DFT results

1. PbSr$_{2}$O$_{4}$ [No. 55]: r²SCAN, of the electrons alone, at long wavelengths birefringence 0.127, refraction index 2.062
2. (001)-oriented Y$_{2}$RaF$_{8}$ surface [No. 12]: DFT-r2SCAN surface energy 0.62 J/m2
3. (100)-oriented Zn$_{3}$Pt$_{4}$Ti surface [No. 51]: DFT-r2SCAN surface energy 1.44 J/m2
4. rock-salt CaO [No. 225]: r²SCAN+U+rVV10 calculated direct band gap 4.53 eV; vs measured: smallest direct gap 6.88 eV (NaCl type, single crystal, 2 K, direct gap at X point)
5. Bi$_{2}$O$_{2}$S [No. 139]: r²SCAN+rVV10 net spin moment 0.00 μB per atom
6. Ca3Au2Bi [P-3m1], (11-20) surface: r²SCAN+rVV10 work function φ 3.18 eV
7. β-HgS: DFT-r2SCAN net spin moment 0.00 μB per atom
8. BaCu2SnS4 [P3121]: r²SCAN0 calculated E$_{g}$ 2.75 eV; vs measured: band gap 1.88 eV (UV-vis diffuse reflectance)
9. In$_{2}$Ge$_{2}$O$_{7}$ [No. 227]: Kwant, on bands from HSE06 with spin-orbit coupling (remark: or less) tunnel diode peak current density J$_{P}$ -6 log₁₀ of A/cm², reverse tunneling current at V$_{R}$ = 0.3 V -6 log₁₀ of A/cm²
10. TlTiSbO6 [P312]: DFT-HSE06 net spin moment 0.00 μB per atom
11. Ni$_{2}$Fe$_{7}$ [No. 164]: DFT-r2SCAN density 8.10 g/cm3, energy above the lowest-energy combination of other phases 23 meV atom⁻¹, cohesive energy 4.70 eV per atom, density of states at the Fermi level 0.57 per eV per atom
12. Al$_{2}$ZnO$_{4}$ spinel: r²SCAN, from the elastic constants v$_{L}$ (polycrystal) 8.83 km s⁻¹, S-wave velocity V$_{S}$ of the polycrystalline aggregate 4.88 km s⁻¹, elastic Debye temperature 759 K
13. ilmenite-type TiZnO$_{3}$ [No. 148]: DFT-r2SCAN shear modulus of elasticity 63 GPa, Young's modulus 170 GPa
14. MgRhBi [Cmcm]: r²SCAN+rVV10 calculated E$_{g}$ 0.00 eV
15. ZnAu$_{5}$Sr [No. 119]: G0W0 from r²SCAN inelastic lifetime τ of 2 eV electrons in the G0W0 approximation 10.0 fs, G0W0 electron inelastic mean free path at 2 eV 9.1 nm, G0W0 electron inelastic mean free path at 5 eV 1.62 nm, G0W0 hole lifetime at 2 eV 12.4 fs, inelastic scattering length of holes at 2 eV in the G0W0 approximation 5.2 nm
16. Ta$_{2}$Sr$_{5}$O$_{10}$ [No. 4]: DFT-r2SCAN r2SCAN-calculated ε$_{inf}$ 3.57
17. BaCu2Se2 [Pnma]: r²SCAN+rVV10 shear modulus of elasticity 33 GPa, Young's modulus 85 GPa
18. IrAlSe$_{4}$ [No. 10], ISPIN = 1: r²SCAN+rVV10 density 7.10 g/cm3, cohesive energy 4.17 eV per atom, density of states at the Fermi level 0.224 per eV per atom
19. ordered In$_{0.75}$Al$_{0.25}$Sb [No. 215]: r²SCAN+rVV10 highest principal lattice thermal conductivity (LTC) at 300 K from an r2SCAN phonon BTE calculation 12.19 W/(m·K)
20. defect chalcopyrite Ga$_{2}$ZnS$_{4}$ [No. 82]: DFT-r2SCAN average volume per atom 20.9 Å3/atom
21. VIn$_{2}$O$_{5}$ [No. 33]: r²SCAN+U (remark: the magnetic order is undecided) net spin moment 0.12 μB per atom
22. MnZn$_{3}$S$_{4}$ [No. 121]: r²SCAN+U bulk modulus 74 GPa
23. Zr$_{4}$CN [No. 74]: DFT-PBEsol (remark: the magnetic order is undecided) max. atomic moment 0.02 Bohr magnetons, magnetisation μ$_{0M}$ 0.03 T, modulus of the electron spin polarization P(E$_{F}$) 12 %
24. SnMnO$_{4}$ [No. 109]: DFT-HSE06 calculated direct band gap 2.60 eV, calculated electronic band gap E$_{g}$ with SOC included 2.44 eV